Simulation summary

MoIrZn intermetallic [P4mm] | PBEsol (remark: without LO-TO splitting) | highest phonon wavenumber at q = 0 (without LO–TO splitting): 260 1/cm
Sc6WO12 [R-3], on the lattice of Ti6WO12 | PBEsol (remark: without LO-TO splitting) | highest phonon wavenumber at q = 0 (without LO–TO splitting): 917 1/cm
yttrium gallium nitride (YGaN2) [P2/m], in the ScGaN2 lattice | r²SCAN (remark: without LO-TO splitting) | highest phonon wavenumber at q = 0 (without LO–TO splitting): 847 1/cm
SrRuPb2O6 [R-3] | SevenNet-l3i5 (machine-learned potential) (remark: without LO-TO splitting) | highest phonon wavenumber at q = 0 (without LO–TO splitting): 607 1/cm
SrGaSn3 intermetallic [I4mm] | r²SCAN (remark: without LO-TO splitting) | highest phonon wavenumber at q = 0 (without LO–TO splitting): 184 1/cm
K2VI3F [Immm] | HSE06 (remark: without LO-TO splitting) | highest phonon wavenumber at q = 0 (without LO–TO splitting): 321 1/cm
HgZn4Te4S [I-4] | r²SCAN (remark: without LO-TO splitting) | highest phonon wavenumber at q = 0 (without LO–TO splitting): 277 1/cm
cesium lithium yttrium iodide (Cs2LiYI6) [Fm-3m] | SevenNet-0 (machine-learned potential) (remark: without LO-TO splitting) | highest phonon wavenumber at q = 0 (without LO–TO splitting): 150 1/cm
yttrium copper manganese germanide (YCuMnGe2) [I-4m2], uniaxial strain ε = -1.5% along [110] | MACE-MPA-0 (machine-learned potential) (remark: without LO-TO splitting) | highest phonon wavenumber at q = 0 (without LO–TO splitting): 226 1/cm
VRh3 intermetallic [Pm-3m], uniaxial strain ε = +1.5% along [111] | PBEsol (remark: without LO-TO splitting) | highest phonon wavenumber at q = 0 (without LO–TO splitting): 242 1/cm
H [Pa-3], pressure: 2 GPa | PET-OMAD-S+D3(BJ) (machine-learned potential) (remark: without LO-TO splitting) | highest phonon wavenumber at q = 0 (without LO–TO splitting): 4121 1/cm; vs observed: H2 (P63/mmc) at ambient pressure: highest zone-centre phonon = 4150 cm⁻¹ (coherent Raman spectroscopy of the Q1(0) vibron)
potassium thallium chloride (K2TlCl3) [Immm], (100)-plane biaxial strain: +1% | r²SCAN (remark: without LO-TO splitting) | highest phonon wavenumber at q = 0 (without LO–TO splitting): 145 1/cm
Co7Au intermetallic [Fm-3m] | r²SCAN (remark: without LO-TO splitting) | highest phonon wavenumber at q = 0 (without LO–TO splitting): 294 1/cm
indium aluminum phosphide (InAlP2) [P3m1], (0001)-plane biaxial strain: -1.5% | PBEsol (remark: without LO-TO splitting) | highest phonon wavenumber at q = 0 (without LO–TO splitting): 417 1/cm
Pd7Cd intermetallic [Fm-3m], uniaxial strain ε = -1.2% along [110] | GFN1-xTB (tight binding) (remark: without LO-TO splitting) | highest phonon wavenumber at q = 0 (without LO–TO splitting): 191 1/cm
Ti2V3Ni intermetallic [R-3m] | PBEsol (remark: without LO-TO splitting) | highest phonon wavenumber at q = 0 (without LO–TO splitting): 378 1/cm
strontium scandium silver fluoride (Sr2ScAgF8) [I4/mmm] | PET-MAD-S 1.6+D3(BJ) (machine-learned potential) (remark: without LO-TO splitting) | highest phonon wavenumber at q = 0 (without LO–TO splitting): 438 1/cm
HfTiCN [I41md] | PBEsol (remark: without LO-TO splitting) | highest phonon wavenumber at q = 0 (without LO–TO splitting): 676 1/cm
Be2Pb2P3Sb [C2], in the Be2Sn2P3Sb lattice | r²SCAN (remark: without LO-TO splitting) | highest phonon wavenumber at q = 0 (without LO–TO splitting): 606 1/cm
In3Al2As4Sb [R3m] | r²SCAN (remark: without LO-TO splitting) | highest phonon wavenumber at q = 0 (without LO–TO splitting): 359 1/cm
Be2SnGeAs4 [I-4], (001)-plane biaxial strain: +1% | PET-OMat-S (machine-learned potential) (remark: without LO-TO splitting) | highest phonon wavenumber at q = 0 (without LO–TO splitting): 526 1/cm
MnGe2SeTe2 [P3m1] | rVV10 (remark: not the ground state; without LO-TO splitting) | highest phonon wavenumber at q = 0 (without LO–TO splitting): 167 1/cm
Au6AgPd [Cmmm], on the lattice of Au6LiAg | PBEsol (remark: without LO-TO splitting) | highest phonon wavenumber at q = 0 (without LO–TO splitting): 176 1/cm
Li6S2Se [I4/mmm], -1.5% biaxial strain in the (001) plane | PBEsol (remark: without LO-TO splitting) | highest phonon wavenumber at q = 0 (without LO–TO splitting): 485 1/cm